Simulation summary

orthorhombic AlCu₃ (Pmm2), on the lattice of NiCu3; WC; calculated E_gap 0.0 eV
hexagonal zinc telluride (P6₃mc); LAK; calculated E_gap 2.2 eV [measured: ZnTe (F-43m): band gap 2.28 eV (298 K)]
trigonal lanthanum aluminate (P3m1), on the lattice of GdAlO3; r2SCANh; calculated E_gap 4.3 eV [measured: unstrained LaAlO3 (R-3c): band gap 5.6 eV (single crystal, optical measurement)]
BN, sheet, +0.75% biaxial strain in its plane; non-SCC DFTB+LJ (tight binding); calculated E_gap 3.9 eV
trigonal Ge₅Si₇ (P3m1), +2% uniaxial strain along [1-100]; HSE; calculated E_gap 0.6 eV
trigonal IrRhNiAl₃ (P3m1); vdW-DF-C09; calculated E_gap 0.0 eV
trigonal CdZn₂Te₃ (P3m1), +2% uniaxial strain along [1-100], other dimensions held; HSE06@PBE; calculated E_gap 1.4 eV
hexagonal calcium sulfide (P6₃/mmc); GW (G₀W₀@PBE); calculated E_gap 4.4 eV [measured: CaS (NaCl type, Fm-3m): band gap 4.43 eV (single crystal, 2 K, indirect, X conduction band to Gamma valence band)]
hexagonal InAlO₃ (P6₃/mmc); GW (G₀W₀@PBEsol); calculated E_gap 4.1 eV
hexagonal silver chloride (P6₃mc); GGA-PBE; calculated E_gap 1.3 eV [measured: AgCl (phase not stated): band gap 3.2 eV (50 K)]
trigonal GaB₂As₃ (P3m1); r²SCAN (remark: doubtful: the gap is so narrow that the bands may be crossed or inverted); calculated E_gap 0.0 eV
trigonal Al₄Se₃S (P3m1), +1.6% biaxial strain in the (0001) plane; GW (G₀W₀@PBE); calculated E_gap 2.0 eV
cubic LiLu₄AlS₈ (F4̄3m); HSE; calculated E_gap 2.2 eV
rhombohedral GeSi₃O₈ (R3m); HSE; calculated E_gap 6.6 eV
trigonal Nb₂S₃Se (P3m1), P3m1 order with 20% unlike pairs; PBE+D3(BJ); calculated E_gap 0.0 eV
tetragonal InBiSb₂ (P4̄m2); HSE; calculated E_gap 0.0 eV
monoclinic Ti₅VC₆ (C2/m); GGA-PBE; calculated E_gap 0.0 eV
scheelite-type zirconium silicate, +2% biaxial strain in the (100) plane; WC; calculated E_gap 4.1 eV [measured: unstrained ZrSiO4 (body-centred tetragonal, I41/amd): band gap 6.5 eV (approximate experimental value)]
monoclinic SiGe (Cm), +1.5% shear strain between [010] and [001]; GFN1-xTB (tight binding); calculated E_gap 0.3 eV [measured: Si0.5Ge0.5 (alloy, amorphous): optical gap 1.45 eV (film, hydrogenated a-Si,Ge:H, about 50 at.% Ge, glow discharge, Tauc plot)]
trigonal CdZnS₂ (P3m1), -1% biaxial strain in the (0001) plane; HSE06@PBE; calculated E_gap 2.4 eV
TiZr2NbSi4 (Pmmm), +2.4% biaxial strain in the (001) plane; GGA-PBEsol; calculated E_gap 0.0 eV
CsCl-type MnZn, +0.8% biaxial strain in the (001) plane; GGA-PBE; calculated E_gap 0.0 eV
hexagonal TaReS₄ (P6̄m2), at 1 GPa; HSE; calculated E_gap 0.0 eV
vacancy-ordered double perovskite cesium hexachloroplumbate(IV) (Fm3̄m); GGA-PBE; calculated E_gap 1.4 eV